Formula & Space group & System & experiment & Method & Remark & Result \\
\hline
MoSiC2 & R3m & neutral Si vacancy, 28-atom cell & - & DFT (PBE) & doubtful: the average over energy may be far from the value at the Fermi level itself, and can even change the other way & DOS near EF (about ±0.4 eV) 0.416 states/eV per atom \\
(100) AuIn2 surface & P4/nmm & 3.5 Å film & - & DFT (PBE) & - & DOS near EF (about ±0.2 eV) 0.408 states/eV per atom \\
tungsten trioxide (WO3) & Pm-3m & neutral vacant O site, 32-atom cell & undoped WO3 (phase not stated): band gap 2.6 eV (direct) & HSE06 hybrid DFT & - & calculated maximum gap around the Fermi energy 1.580 eV; calculated E_gap (HOMO-LUMO) 0.000 eV; total spin magnetic moment of the cell 0.001 μ_B; maximum atom-resolved spin moment 0.005 μ_B \\
β-HgS & F-43m & - & HgS (cinnabar, P3121): longitudinal speed of sound 2.4 km/s, transverse speed of sound 1.27 km/s; HgS (phase not stated): Debye temperature 152 K (calorimetric, extrapolated to 0 K) & r2SCAN meta-GGA & - & longitudinal sound speed in the polycrystalline material 3.234 km/s; transverse wave speed cT in a polycrystalline solid 1.388 km/s; Debye temperature derived from elastic moduli 157.5 K \\
(11-20) wurtzite boron phosphide surface & - & 14.4 Å film & - & DFT (PBE) & - & EA 4.41 eV \\
MgSiO3 & - & (001) film, about 7 Å thick & - & DFT (PBE) & - & EA 3.42 eV \\
chalcopyrite magnesium silicon phosphide & - & neutral vacant P site, 32-atom cell & - & r2SCAN meta-GGA & - & total spin magnetic moment of the cell 1 μ_B; maximum atom-resolved spin moment 0.116 μ_B \\
Ta2NbC2Si & I4mm & substitutional Mo on the Nb site, 1 in 5 & - & BLYP & - & DOS near EF (about ±0.4 eV) 0.375 states/eV per atom \\
GeSiO4 & Cmmm & (010) surface, 6.1 Å film & - & PBE+D3 & - & calculated band gap Eg 2.51 eV \\
(001) body-centered cubic potassium surface & - & 13.0 Å film & K (bcc, Im-3m): mean surface energy 0.149 J/m² & DFT-LDA & doubtful: it includes the strain energy of another functional's geometry & γ_surf 0.13 J/m2 \\
Ta2Nb4CN2 & C2 & - & - & PET-OMat-S (machine-learned potential) & - & cell volume per atom 13.9 Å³ per atom \\
GeSi5N8 & Pm & neutral Si self-interstitial, 28-atom cell & - & B3LYP & doubtful & calculated maximum gap around the Fermi energy 2.316 eV \\
YAuGe & P63mc & (11-20) surface, 8.9 Å film & - & DFT (PBE) & - & ⟨dNN⟩ 2.689 Å; film thickness measured between the outermost atomic centers 7.098 Å; shortest interatomic distance 2.606 Å \\
(010) Ge2N2O surface & Cmc21 & 5.8 Å film & - & HSE06@PBE & - & valence band maximum below the vacuum level 7.27 eV \\
FeNi3S4 & - & sheet & - & DFT-LDA & - & work function φ 5.12 eV \\
Hf4NbC5 & I4/mmm & substitutional O on the C site (next to 5 Hf and 1 Nb), 20% O & - & PW91 & - & DOS near EF (about ±0.4 eV) 0.252 states/eV per atom \\
BaSrCa8 & P4/m & neutral H interstitial, 30-atom cell, from the pure elements & - & PBE+D3(BJ) & doubtful: it includes the strain energy of another functional's geometry & ΔEf -0.73 eV \\
La4BiSb & I4mm & substitutional Si on the Sb site, 1 in 5 & - & r2SCAN meta-GGA & - & DOS near EF (about ±0.4 eV) 1.093 states/eV per atom \\
RuNi & R-3m & (11-20) surface, 6.6 Å film & - & PET-OMat-S (machine-learned potential) & - & γ_surf 2.45 J/m2 \\
Rb2CdICl3 & Immm & - & - & DFT (PBE) & - & me* 0.48 m₀ \\
(100) Mg5ZnO6 surface & C2/m & 12.7 Å film & - & RPBE & doubtful: it includes the strain energy of another functional's geometry & γ_surf 0.75 J/m2 \\
In3Ga3PAs5 & Pmm2 & - & - & PET-OMat-S (machine-learned potential) & - & formation energy from the elements -0.27 eV per atom \\
(100) RhPd2 surface & C2/m & 20.2 Å film & - & DFT (PBE) & - & DOS near EF (about ±0.2 eV) 2.224 states/eV per atom \\
Sb4S3SeTe2 & - & two-dimensional crystal & - & DFT (PBEsol) & doubtful & valence band maximum below the vacuum level 5.20 eV \\
B2 YRh & - & - & formation enthalpy -152 kJ/mol, or -0.789 eV/atom (298 K, high temperature calorimetry) & PET-MAD-S 1.6 (machine-learned potential) & - & formation energy from the elements -0.91 eV per atom \\
MoP & P-6m2 & - & volume 14.35 Å³/atom (diffraction) & PET-OMat-S (machine-learned potential) & - & cell volume per atom 14.5 Å³ per atom \\
Hf2Ti2CN & Cmmm & (010) surface, 11.4 Å film & - & rev-vdW-DF2 & - & DOS near EF (about ±0.2 eV) 0.806 states/eV per atom \\
Mn6MgInC2 & Fm-3m & - & - & r2SCAN meta-GGA & doubtful & Voigt–Reuss–Hill shear modulus 84.93 GPa; polycrystalline Young's modulus (Hill) 200.7 GPa; mixing energy relative to Mn3InC and Mn3MgC in the Pm-3m structure -10.62 meV/atom; Hill-averaged Poisson ratio 0.182; longitudinal sound speed in the polycrystalline material 6.006 km/s; transverse wave speed cT in a polycrystalline solid 3.745 km/s \\
TiPN3 & Amm2 & substitutional Fe on the Ti site, 1 in 6 & - & HSE06 hybrid DFT & - & calculated maximum gap around the Fermi energy 1.393 eV; calculated E_gap (HOMO-LUMO) 1.393 eV; total spin magnetic moment of the cell 4 μ_B; maximum atom-resolved spin moment 3.319 μ_B \\
V2AsP & Amm2 & - & - & LAK & doubtful: it includes the strain energy of another functional's geometry & formation energy from the elements -0.58 eV per atom \\
AlBN2 & P3m1 & substitutional Zn on the B site, under -1% of biaxial strain in the (0001) plane, 1 in 9 & - & DFT (PBEsol) & - & lattice parameter a 2.823 Å; cell length c 4.746 Å; average nearest-neighbor distance at the 4-coordinate dopant site 1.969 Å; lattice volume change on a per-atom basis 1.375 % \\
(001) simple cubic germanium surface & - & 13.5 Å film & Ge (diamond, Fd-3m): work function 4.7 eV ((001) face, UPS) & RPBE & - & work function φ 4.10 eV \\